| Compound | Symmetry | lab value | Method | K0 [GPa] |
|---|---|---|---|---|
| ordered Cs0.5Na1.5O | #164 | - | r2SCAN+rVV10 | 27 |
| Be7Ir2Ta3 | #166 | - | DFT-PBE | 180 |
| Co2LiNaO4 | #194 | - | r2SCAN+rVV10 | 166 |
| dinickel boride | #140 | bulk modulus = 236.8 GPa (powder, high-pressure X-ray diffraction) | DFT-PBE | 252 |
| Ag3Pd2Ba | #191 | - | DFT-r2SCAN | 83 |
| TcRb2Br6 | #225 | - | r2SCAN+rVV10 | 18 |
| TaHfN2 | #194 | - | DFT-r2SCAN | 316 |
| Ti2N2ClF | P21/m | - | r2SCAN+rVV10 | 53 |
| CoNiO2 | #166 | - | DFT-PBE | 201 |
| wolframite-type gallium orthotantalate | - | - | DFT-PBE | 196 |
| germanium ditelluride | #122 | - | r2SCAN+rVV10 | 16 |
| selenium(IV) oxide | #40 | - | r2SCAN+rVV10 | 32 |
| corundum-type vanadium trioxide | #167 | bulk modulus = 175 GPa (karelianite, corundum type, 300 K) | DFT-r2SCAN | 198 |
| Bi7Pt6Gd7 | #146 | - | DFT-r2SCAN | 86 |
| Hg2LiCsBr6 | #2 | - | r2SCAN+rVV10 | 15 |
| Au4Lu3Pr2 | #193 | - | DFT-r2SCAN | 63 |